* MoHfCN in P3m1: DFT (PBE) mean density of states in a window of roughly ±0.2 eV centred on E_F 0.370 states/eV per atom, average electron speed at the Fermi level 3.827 10⁵ m/s
* C15 Mo₂Zr: DFT (PBEsol) mean density of states in a window of roughly ±0.2 eV centred on E_F 0.565 states/eV per atom
* SnVTiS₆, two-dimensional (2D) nanosheet, strained +1% along both in-plane axes: DFT (PBEsol) mean density of states in a window of roughly ±0.2 eV centred on E_F 0.421 states/eV per atom, DOS spin polarization near E_F 31.58 %, highest spin magnetic moment among all atomic sites 0.531 Bohr magnetons, strain energy 1.601 meV per atom, mean in-plane stress (σ_xx + σ_yy)/2 (negative in compression) 0.688 N/m
* L12 TaCo3 in Pm-3m: r2SCAN meta-GGA mean density of states in a window of roughly ±0.2 eV centred on E_F 0.688 states/eV per atom, average electron speed at the Fermi level 2.993 10⁵ m/s
* Pt6GeSi2 in P-62m, +2% biaxial strain in the (0001) plane, other dimensions held: DFT (PBE) mean density of states in a window of roughly ±0.2 eV centred on E_F 0.225 states/eV per atom, ⟨σ_∥⟩ (tension positive) 6.956 GPa
* Ru2NbCN2 in Pm: r2SCAN meta-GGA mean density of states in a window of roughly ±0.2 eV centred on E_F 0.659 states/eV per atom
* Fe₂BiRuO₆ in R3: r2SCAN meta-GGA mean density of states in a window of roughly ±0.2 eV centred on E_F 0.188 states/eV per atom, DOS spin polarization near E_F -81.05 %, highest spin magnetic moment among all atomic sites 3.900 Bohr magnetons
* AgAs in P63/mmc: DFT (PBEsol) mean density of states in a window of roughly ±0.2 eV centred on E_F 0.430 states/eV per atom, average electron speed at the Fermi level 7.253 10⁵ m/s
* Ru₂Si in P6₃/mmc: DFT (PBEsol) mean density of states in a window of roughly ±0.2 eV centred on E_F 1.314 states/eV per atom
* Ni4SiGe in P-6m2, on the lattice of Pd4SiGe: DFT (PBEsol) mean density of states in a window of roughly ±0.2 eV centred on E_F 0.795 states/eV per atom
* stannite Cu2MnSnS4 in I-42m: DFT (PBEsol) mean density of states in a window of roughly ±0.2 eV centred on E_F 0.154 states/eV per atom, DOS spin polarization near E_F 21.24 %, highest spin magnetic moment among all atomic sites 3.893 Bohr magnetons; vs measured: ordered moment = 4.28 μB (single crystal, for Mn, 2 K, single-crystal neutron diffraction)
* ordered Si₂.₅Ge₀.₅C₂ in Cm: SCAN mean density of states in a window of roughly ±0.2 eV centred on E_F 0.110 states/eV per atom
* Fe2Pt3Ni3 in P4mm, +2% biaxial strain in the (001) plane: DFT (PBE) mean density of states in a window of roughly ±0.2 eV centred on E_F 0.865 states/eV per atom, DOS spin polarization near E_F -51.23 %, highest spin magnetic moment among all atomic sites 3.086 Bohr magnetons
* Fe₂BaPAs in I4mm, +3.6% uniaxial deformation along [110]: DFT-LDA mean density of states in a window of roughly ±0.2 eV centred on E_F 0.549 states/eV per atom
* IrCu2In in R3m, at 2.5 GPa: DFT-LDA mean density of states in a window of roughly ±0.2 eV centred on E_F 0.471 states/eV per atom
* NiC₃Sb₄ in I4̄2m, at 4 GPa: DFT (PBE) mean density of states in a window of roughly ±0.2 eV centred on E_F 0.123 states/eV per atom